Computed values

r²SCAN predicts that the (211) tetragonal MgZrAl<sub>2</sub> surface (P4/mmm, #123) has a work function of 3.84 eV.

GGA-PBE gives trigonal Ni<sub>9</sub>S<sub>10</sub> (P-3m1, #164) a calculated band gap of 0.00 eV.

r²SCAN gives orthorhombic LaScO<sub>3</sub> a calculated band gap of 4.50 eV. In the lab, LaScO3 (Pnma) shows a band gap of 6.0 eV (onset of optical conductivity).

r²SCAN predicts that orthorhombic Np<sub>3</sub>Ge<sub>5</sub>Si<sub>2</sub> (Cmmm, #65) has a largest atomic moment of 3.48 μB, a magnetisation of 0.00 T, a size of the spin polarisation at Fermi level of 0.0 % and a lead of parallel spins over the best other order of -84 meV per magnetic atom.